ZnCd3O4 in P-43m
functional: HSE
calculated band gap: 1.01 eV
lab value: ZnCd3O4 (alloy, Fm-3m): optical gap = 2.8 eV

BeZnTe$_2$ in No. 122
functional: HSE
calculated band gap: 2.81 eV

HfMoSi2C4 in P3m1
functional: HISS
calculated band gap: 0.00 eV

Ca$_2$CuN$_2$ in No. 12
functional: HSE
calculated band gap: 1.22 eV

MgNbZn$_2$ in No. 225
functional: GGA-PBEsol
calculated band gap: 0.00 eV

Lu$_3$GaInN$_5$ in No. 44
functional: HSEsol+SOC
calculated band gap: 1.67 eV

ordered Sn$_{0.5}$Ge$_{0.5}$S$_2$ in No. 112
functional: TASK
calculated band gap: 2.13 eV

Ti3Mo2Si3C8 in P3m1
functional: BEEF-vdW
calculated band gap: 0.00 eV